DFT results

α-germanium telluride (space group R3m, no. 160) by BEEF-vdW -> shear modulus of a randomly oriented polycrystal 17.1 GPa, E (polycrystalline average) 41.9 GPa, effective isotropic Poisson ratio 0.224, stiffness matrix element C11 71.8 GPa, stiffness matrix element C12 17.6 GPa, stiffness matrix element C13 15.6 GPa [expt.: shear modulus = 23.4 GPa (ultrasonic pulse-echo time of flight), Young's modulus = 50.9 GPa (resonant ultrasound spectroscopy at room temperature), Poisson's ratio = 0.27 (resonant ultrasound spectroscopy at room temperature)]
B1 lithium hydride by LAK -> shear modulus of a randomly oriented polycrystal 43.0 GPa, E (polycrystalline average) 91.3 GPa, effective isotropic Poisson ratio 0.0607, stiffness matrix element C11 77.0 GPa, stiffness matrix element C12 13.5 GPa, stiffness matrix element C13 13.5 GPa [expt.: shear modulus = 35.9 GPa (polycrystal, 298 K, 6Li isotope, ultrasound), Young's modulus = 79.3 GPa (polycrystal, 298 K, 7Li isotope, Voigt average of single-crystal constants, ultrasound), Poisson's ratio = 0.106 (isotropic average of measured elastic constants), C11 = 66.8 GPa (single crystal, 298 K, 7Li isotope, adiabatic), C12 = 14.8 GPa (NaCl type, single crystal, 298 K, 7Li isotope, ultrasonic)]